At the LDA level, Pd₂AgSn [No. 123] (remark: doubtful) shows a mean carrier speed at the Fermi energy of 7.125 10⁵ m/s. At the LDA level, ordered HgSn₀.₂₅Ge₀.₇₅S [No. 156] (at the lattice parameters of Hg₄SnPb₃S₄) shows a computed E_gap of 0.88 eV. At the PET-MAD-S 1.6 (machine-learned potential) level, CdGaPSe [R3m] shows an E_f of -0.56 eV/atom. According to LAK, inverse perovskite Sr₃SnO has an E_f of -1.63 eV/atom. At the r²SCAN level, NaInSiO₄ [No. 82] shows an average volume per atom of 15.1 A^3/atom. At the PET-MAD-S 1.6 (machine-learned potential) level, PbAg₂S₂ [No. 164] (remark: without LO-TO splitting) shows a highest optical phonon frequency at Γ of 238 cm⁻¹. At the PBEsol+DMFT level, CoTeI [No. 59] (under an applied pressure of 1 GPa) shows a largest screened d-shell local moment in the paramagnetic phase of 0.194 Bohr magnetons, a largest equal-time local magnetic moment of any d shell of 1.350 Bohr magnetons and a quasiparticle mass renormalisation of 1.524. At the MACE-MPA-0 (machine-learned potential) level, LuPO₄ (lutetium(III) phosphate) [No. 125] shows an average volume per atom of 10.6 A^3/atom. Experiment gives LuPO4 (I41/amd) a volume of 11.44 Å³/atom (298 K, diffraction). According to TM, alpha-wolfram (+0.5% axial strain in the [111] direction) has a DOS within ~0.2 eV of E_F of 0.425 states/eV per atom, a mean carrier speed at the Fermi energy of 8.087 10⁵ m/s, a Drude plasma energy ħω_p averaged over directions of 7.337 eV, an in-plane Drude plasma frequency of 7.353 eV, an intraband plasma frequency ω_p (E ∥ c) of 7.305 eV and a mean ρ_0 × λ over crystal directions of 8.943 10⁻¹⁶ Ω m². Experimentally, W (Im-3m) has a product of resistivity and mean free path of 10.1 10⁻¹⁶ Ω m² (film, by Fuchs' model, Fuchs-Sondheimer fit of resistivity against thickness). Experimentally, unstrained W (Im-3m) has a plasma energy of 6.4 eV and a plasma energy of 6.41 eV (Drude fit by eye to infrared optical constants). According to r²SCAN, LuSF [No. 129] has a computed E_gap of 1.81 eV. According to MACE-MPA-0 (machine-learned potential), luzonite (Cu₃AsS₄) (+3% strain along the [100] axis, no transverse cell relaxation) has an E_strained − E_unstrained of 4.149 meV per atom and a uniaxial stress (tension positive) of 2.353 GPa. According to GGA-PBEsol, Ta₂Ti₂CN₃ [No. 156] has a lowest optical phonon frequency at Γ (imaginary shown as negative) of 98.62 cm⁻¹. According to HSE, LuInV₂O₈ [No. 119] (remark: doubtful: the cell and its end members may not have kept one structure) has a ΔH_mix relative to LuVO₄ (I41/amd) and InVO₄ (I41/amd) of 8.811 meV per atom. According to MS2, CrNi [No. 123] has an E_f of 0.16 eV/atom. According to HSE, ordered Cd₀.₂₅Hg₀.₅Zn₀.₂₅Te [No. 156] has an average volume per atom of 33.8 A^3/atom. According to HSE12s, TaCuGaAl [No. 47] has an average volume per atom of 14.7 A^3/atom. At the HSE level, Hf₂Zr₂C [No. 123] (remark: doubtful) shows a DOS within ~0.2 eV of E_F of 1.074 states/eV per atom. According to HSE, RhNiIn₂ [No. 225] has a computed E_gap of 0.00 eV. At the r²SCAN level, Rb2LiAlF6 [P-3m1] (-1% biaxial strain in the (11-20) plane) shows an average volume per atom of 14.4 A^3/atom. According to r²SCAN, Cu₅Al [No. 65] (at the lattice parameters of Ni₅Al) (remark: without LO-TO splitting) has a highest optical phonon frequency at Γ of 359 cm⁻¹. At the vdW-DF2 level, Cd2AgZn [P4mm] (on the lattice of Au2AgZn) shows a computed E_gap of 0.00 eV. According to r²SCAN, SrCO3 [R3m] (-1% uniaxial strain along [1-100]) has a lattice parameter a of 5.097 Å, a lattice parameter c of 8.458 Å, a density of 3.841 g/cm3, an average nearest-neighbor distance ⟨d_NN⟩ of 1.537 Å, a minimum first-shell distance around Sr of 2.545 Å and a longest Sr–neighbour distance in the first coordination sphere of 2.727 Å. Experiment gives unstrained SrCO3 (strontianite, Pnma) a density of 3.76 g/cm³ (specific gravity, pure). According to r²SCAN, GaIn4BAs6 [Cm] has an average volume per atom of 24.8 A^3/atom. At the HSE level, Ag₃Cu₅ [No. 65] shows an E_f of 0.08 eV/atom.